Simulation summary

We ran DFT (PBEsol) on an isolated sheet of Ti2Sn2S7Se (+0.8% uniaxial strain along a shortest lattice vector) (remark: doubtful) and found that its strain energy per atom is 0.260 meV atom⁻¹.

When In2PI (P3m1) (+1.6% biaxial strain in the (0001) plane, other dimensions held) is calculated with DFT-LDA, the electronic DOS in a window of about ±0.4 eV centered on the Fermi energy is 0.220 states/eV per atom.

When InGaO3 (indium gallium oxide) (R32) (-1.2% biaxial strain in the (0001) plane) is calculated with DFT (PBE), the ε_zz (z normal to the (0001) plane) is 1.070 %.

We ran PBE+D3(BJ) on WMoSe2Te2 (P3m1) (+4.5% shear strain between [11-20] and [0001]) and found that its directionally averaged hole effective mass (harmonic mean) is 1.050 m₀, its strain energy per atom is 3.606 meV atom⁻¹ and its shearing stress is 1.113 GPa.

When Ba2ZrSnO6 (barium zirconium tin oxide) (Fm-3m) is calculated with BLYP, the mean atomic volume is 15.6 Å3/atom.

We ran DFT (PBE) on an isolated sheet of Bi3SbS3Te3 and found that its cell parameter a is 4.189 Å, its cell parameter along the b axis is 7.268 Å, its mean nearest-neighbour (NN) spacing is 2.921 Å, its vertical distance between the top and bottom atoms is 7.207 Å, its minimum distance from Te to its nearest neighbors is 3.001 Å and its longest Te–X distance (X = first-shell neighbor) is 3.059 Å.

We ran DFT (PBEsol) on Cu3Au-type PtCu3 (at 2.5 GPa) and found that its mean atomic volume is 12.2 Å3/atom.

Experimentally, unstrained TiO2 (P42/mnm) has a volume of 10.39 Å³/atom (diffraction). When titanium dioxide-II (+1.6% uniaxial strain along [001]) is calculated with DFT (PBEsol), the mean atomic volume is 10.2 Å3/atom.